Simulation summary

crystal	space group	case	functional	remark	result	measured
intermetallic CuCoNiSn2	P3m1, no. 156	-	DFT (r2SCAN)	-	density 8.883 g/cm³; mean distance to the nearest neighbour 2.522 Å; lattice constant a 4.151 Å; lattice constant c 5.244 Å; mean distance from the Co site to its 11 nearest neighbours 2.692 Å	-
intermetallic Sc3Au2Zn2Sn2	Cm, no. 8	-	DFT (r2SCAN)	-	density 8.410 g/cm³; mean distance to the nearest neighbour 2.688 Å; lattice constant a 10.22 Å; lattice constant b 4.532 Å; lattice constant c 8.613 Å; β of the conventional cell 117.4 °	-
lead titanium oxide (Pb2Ti2O5)	Pmmm, no. 47	-	DFT (r2SCAN)	-	density 8.046 g/cm³; mean distance to the nearest neighbour 2.135 Å; lattice constant a 3.941 Å; lattice constant b 3.952 Å; lattice constant c 7.819 Å; mean distance from the Pb site to its 10 nearest neighbours 2.784 Å	-
Al3As4Bi3In4	R3m, no. 160	-	DFT (r2SCAN)	-	density 5.812 g/cm³; mean distance to the nearest neighbour 2.630 Å; lattice constant a 4.376 Å; lattice constant c 75.82 Å; mean distance from the Bi site to its 4 nearest neighbours 2.795 Å	-
Sc6ZnS2	P-62m	P-62m order with 67% unlike pairs	DFT (r2SCAN)	-	density 3.872 g/cm³; mean distance to the nearest neighbour 2.727 Å; lattice constant a 7.258 Å; lattice constant c 7.506 Å	-
L12 Tl3Y	-	-	DFT (PBEsol)	-	density 11.41 g/cm³; mean distance to the nearest neighbour 3.306 Å; lattice constant a 4.675 Å; mean distance from the Y site to its 12 nearest neighbours 3.306 Å	a = 4.68 Å (diffraction)
Ba3CdIn3Sr3Zn2	Imm2, no. 44	-	DFT (r2SCAN)	-	density 5.018 g/cm³; mean distance to the nearest neighbour 3.540 Å; lattice constant a 5.819 Å; lattice constant b 17.42 Å; lattice constant c 8.244 Å; mean distance from the In site to its 8 nearest neighbours 3.563 Å	-
calcium titanium oxide (Ca3Ti2O7)	I4/mmm, no. 139	-	DFT (r2SCAN)	-	density 3.788 g/cm³; mean distance to the nearest neighbour 2.046 Å; lattice constant a 3.842 Å; lattice constant c 19.48 Å; mean distance from the Ti site to its 6 nearest neighbours 1.929 Å	Ca3Ti2O7 (Cmc21): density = 3.75 g/cm³ (annealed at 1200 C)
Ga5N2PSb2	R3m, no. 160	-	DFT (r2SCAN)	-	density 5.510 g/cm³; mean distance to the nearest neighbour 2.199 Å; lattice constant a 3.777 Å; lattice constant c 47.64 Å; mean distance from the Sb site to its 4 nearest neighbours 2.567 Å	-
CNTiW	R3m, no. 160	-	DFT (r2SCAN)	-	density 10.60 g/cm³; mean distance to the nearest neighbour 2.129 Å; lattice constant a 3.045 Å; lattice constant c 15.08 Å; mean distance from the W site to its 6 nearest neighbours 2.175 Å	-
cesium rubidium calcium arsenide (CsRbCa2As2)	P4mm, no. 99	-	hybrid DFT (HSE06)	-	density 3.409 g/cm³; mean distance to the nearest neighbour 3.199 Å; lattice constant a 5.178 Å; lattice constant c 8.144 Å; mean distance from the As site to its 4 nearest neighbours 2.978 Å	-
intermetallic PdRu6	R-3m, no. 166	-	DFT (r2SCAN)	-	density 12.31 g/cm³; mean distance to the nearest neighbour 2.644 Å; lattice constant a 2.684 Å; lattice constant c 46.24 Å; mean distance from the Pd site to its 12 nearest neighbours 2.729 Å	-
intermetallic CrZn6Ga6	C2/m, no. 12	-	DFT (r2SCAN)	-	density 6.897 g/cm³; mean distance to the nearest neighbour 2.652 Å; lattice constant a 10.51 Å; lattice constant b 7.423 Å; lattice constant c 7.067 Å; β of the conventional cell 131.1 °	-
AlBiSeTe3Zn	P1, no. 1	-	DFT (PBEsol)	-	density 5.969 g/cm³; mean distance to the nearest neighbour 2.586 Å; lattice constant a 5.037 Å; lattice constant b 6.448 Å; lattice constant c 7.276 Å; mean distance from the Bi site to its 4 nearest neighbours 2.995 Å	-
lead metavanadate	P-31m, no. 162	-	DFT (r2SCAN)	-	density 5.895 g/cm³; mean distance to the nearest neighbour 1.940 Å; lattice constant a 4.985 Å; lattice constant c 5.302 Å; mean distance from the Pb site to its 6 nearest neighbours 2.519 Å	PbV2O6 (Pnma): density = 5.88 g/cm³
face-centered cubic zirconium	-	-	DFT (PBEsol)	-	density 6.816 g/cm³; mean distance to the nearest neighbour 3.156 Å; lattice constant a 4.463 Å; mean distance from the Zr site to its 12 nearest neighbours 3.156 Å	Zr (P63/mmc): density = 6500 kg/m³, or 6.5 g/cm³ (343 K)
intermetallic IrNi3Co6Al2	P3m1, no. 156	-	DFT (PBEsol)	-	density 9.604 g/cm³; mean distance to the nearest neighbour 2.374 Å; lattice constant a 3.983 Å; lattice constant c 9.765 Å; mean distance from the Co site to its first shell of neighbours 2.583 Å	-
MnTaMoIr	F-43m	-	DFT (r2SCAN)	doubtful	density 14.22 g/cm³; mean distance to the nearest neighbour 2.709 Å; lattice constant a 6.255 Å; mean distance from the Mn site to its 8 nearest neighbours 2.709 Å	-
intermetallic FeSnPb	Ima2, no. 46	magnetic moments reversed on every other (001) plane	DFT (r2SCAN)	-	density 10.06 g/cm³; mean distance to the nearest neighbour 2.816 Å	-
intermetallic HfMnGa	I4mm, no. 107	-	DFT (PBEsol)	-	density 11.15 g/cm³; mean distance to the nearest neighbour 2.623 Å; lattice constant a 3.198 Å; lattice constant c 8.827 Å; mean distance from the Hf site to its 14 nearest neighbours 2.894 Å	-
CoTi3Cu4	P4mm	-	DFT (r2SCAN)	-	density 7.241 g/cm³; mean distance to the nearest neighbour 2.560 Å; lattice constant a 3.661 Å; lattice constant c 7.814 Å; mean distance from the Ti site to its 12 nearest neighbours 2.708 Å	-
Ni4ZnGaN2	P-6m2	-	DFT (r2SCAN)	-	density 7.880 g/cm³; mean distance to the nearest neighbour 2.102 Å; lattice constant a 2.797 Å; lattice constant c 12.37 Å; mean distance from the Ni site to its 3 nearest neighbours 1.960 Å	-
C4CoCuN4Se4	I-4, no. 82	-	DFT (PBEsol)	-	density 3.045 g/cm³; mean distance to the nearest neighbour 1.489 Å; lattice constant a 11.02 Å; lattice constant c 4.870 Å; mean distance from the Cu site to its 4 nearest neighbours 2.408 Å	-
beryllium cadmium selenide (Be2CdSe3)	Cc, no. 9	-	hybrid DFT (HSE06)	-	density 4.995 g/cm³; mean distance to the nearest neighbour 2.292 Å; lattice constant a 6.670 Å; lattice constant b 11.67 Å; lattice constant c 6.602 Å; β of the conventional cell 108.1 °	-
intermetallic SrLa2Ni3Ag3	P-62m, no. 189	-	DFT (r2SCAN)	-	density 7.128 g/cm³; mean distance to the nearest neighbour 2.720 Å; lattice constant a 7.644 Å; lattice constant c 3.983 Å; mean distance from the Ni site to its 3 nearest neighbours 2.557 Å	-
scandium bromide	P63/m, no. 176	-	DFT (PBEsol)	-	density 3.613 g/cm³; mean distance to the nearest neighbour 2.656 Å; lattice constant a 9.306 Å; lattice constant c 3.489 Å; mean distance from the Sc site to its 9 nearest neighbours 3.002 Å	ScBr3 (R-3): density = 3.91 g/cm³ (293 K)
intermetallic Ni2Pd8Ga	C2/m, no. 12	-	DFT (PBEsol)	-	density 11.36 g/cm³; mean distance to the nearest neighbour 2.612 Å; lattice constant a 13.60 Å; lattice constant b 3.868 Å; lattice constant c 5.995 Å; β of the conventional cell 105.6 °	-
cadmium mercury zinc telluride (CdHg2ZnTe4)	R3m, no. 160	-	DFT (r2SCAN)	-	density 8.345 g/cm³; mean distance to the nearest neighbour 2.970 Å; lattice constant a 4.232 Å; lattice constant c 41.92 Å; mean distance from the Cd site to its 6 nearest neighbours 3.024 Å	-
CdMgPbS4Sn	I-4, no. 82	-	hybrid DFT (HSE06)	-	density 4.212 g/cm³; mean distance to the nearest neighbour 2.576 Å; lattice constant a 6.048 Å; lattice constant c 12.74 Å; mean distance from the Pb site to its 4 nearest neighbours 2.843 Å	-
vanadium selenide (VSe5)	Cmcm, no. 63	magnetic moments reversed on every other (001) plane	r2SCAN+D3(BJ)	-	density 5.204 g/cm³; mean distance to the nearest neighbour 2.472 Å	-
BiCs4Li2P	Amm2, no. 38	-	hybrid DFT (HSE06)	-	density 4.011 g/cm³; mean distance to the nearest neighbour 3.101 Å; lattice constant a 6.691 Å; lattice constant b 11.55 Å; lattice constant c 8.418 Å; mean distance from the Li site to its first shell of neighbours 2.373 Å	-
chromium boride (CrB3)	R-3m, no. 166	-	DFT (r2SCAN)	-	density 4.436 g/cm³; mean distance to the nearest neighbour 1.827 Å; lattice constant a 5.128 Å; lattice constant c 8.327 Å; mean distance from the Cr site to its 12 nearest neighbours 2.202 Å	-